Calculated properties

Zn3ScY2 [P4/mmm, No. 123]; PET-OMAD-S (machine-learned potential); average volume per atom 20.5 Å3/atom
Al3Ti6C2N [Cm, No. 8], biaxially strained by +2.4% in the (010) plane; OFR2; average volume per atom 14.0 Å3/atom
Cu2In2STeSe2 [C2]; PBEsol; average volume per atom 24.4 Å3/atom
NaCl-type GaTe, -2% axial strain in the [111] direction; HISS+SOC; average volume per atom 25.0 Å3/atom [expt.: unstrained GaTe (C2/m): volume = 29.94 Å³/atom (diffraction)]